| formula | symmetry | case | method | remark | result | lab value |
|---|---|---|---|---|---|---|
| Mg2Si | Pnma | - | DFT (LDA) | - | average DOS within approximately ±0.4 eV of the Fermi level 0.232 states/eV per atom | - |
| GdCoPb2Si | Fmm2, no. 42 | - | DFT (r2SCAN) | - | longitudinal wave velocity of the polycrystalline aggregate 3.495 km s⁻¹; polycrystalline transverse sound velocity 1.797 km s⁻¹; elastic-constant Debye temperature TD 213.4 K | - |
| Nb2AgF12 | P-1, no. 2 | - | vdW-DF2 | doubtful: it includes the strain energy of another functional's geometry | formation enthalpy -2.92 eV per atom | - |
| BaPdNiGa | R3m, no. 160 | (11-20) slab, 8.6 Å thick layer | DFT (LDA) | - | average DOS within approximately ±0.2 eV of the Fermi level 0.559 states/eV per atom | - |
| La2Pd3AuP4 | P-4m2, no. 115 | neutral Au-on-Pd antisite (Au_Pd) (4-fold site), 40-atom simulation cell | hybrid DFT (HSE06) | - | average DOS within approximately ±0.4 eV of the Fermi level 0.260 states/eV per atom | - |
| kesterite-type CZGeS | - | Mn at the Zn position (Mn_Zn), sublattice concentration 1/5 | hybrid DFT (HSE06) | - | calculated width of the largest electronic gap close to EF 1.975 eV; calculated E_LUMO − E_HOMO 1.975 eV; total magnetic moment per cell 5 Bohr magnetons; largest local magnetic moment (spin contribution) 4.419 Bohr magnetons | undoped Cu2ZnGeS4 (I-4): band gap 2.25 eV (single crystal, spectroscopic ellipsometry at room temperature) |
| Sc3NiC4 | Immm, no. 71 | W at the Sc position (W_Sc) (8-fold site), sublattice concentration 1/12 | HSE12s | - | average DOS within approximately ±0.4 eV of the Fermi level 0.212 states/eV per atom | - |
| Ir4Rh5Ni | P4/mmm, no. 123 | - | DFT (PBEsol) | - | magnetic moment 0.00 μB/atom | - |
| CuSbS2 | P-1 | Co substituting for Cu (2-fold site), 1 in 8 | r2SCAN+rVV10 | - | calculated E_LUMO − E_HOMO 0.000 eV | - |
| CrMnRuSb | F-43m | neutral Mn-on-Sb antisite, 32-atom cell, from the pure elements | hybrid DFT (HSE06) | doubtful: it includes the strain energy of another functional's geometry | E_f 0.89 eV | - |
| BaSr2Pb2Nb4O15 | P3m1 | - | DFT (PBEsol) | doubtful: the cell and its end members may not have kept one structure | E_mix (ref. Ba3Pb2Nb4O15 and Sr3Pb2Nb4O15, both P3m1) -3.040 meV atom⁻¹ | - |
| Pd3ZnIn2 | P4/mmm, no. 123 | Ni at the Pd position (Ni_Pd) (next to 4 In, 6 Pd and 4 Zn), sublattice concentration 1/12 | DFT (r2SCAN) | - | cell length a 3.156 Å; unit-cell parameter c 9.700 Å; average of the 14 shortest interatomic distances from the doping site 2.880 Å; relative variation of the volume per atom -1.072 % | - |
| NaAuC2 | P4/mmm, no. 123 | (110) slab, 5.3 Å thick layer | r2SCAN+D3(BJ) | - | electron affinity χ 3.47 eV | - |
| Ca4Mg | I4/m, no. 87 | (101) slab, 11.1 Å thick layer | PBEsol+D3(BJ) | - | average DOS within approximately ±0.2 eV of the Fermi level 1.244 states/eV per atom | - |
| Zr3Ti3Ge2P | P-62m | Mo substituting for Ti, 1 in 9 | PET-OMAD-S (machine-learned potential) | - | substitution energy 0.67 eV | - |
| YbBi2O4I | P4/mmm | - | DFT (r2SCAN) | doubtful: two programs disagree under PBEsol | average DOS within approximately ±0.4 eV of the Fermi level 1.435 states/eV per atom | - |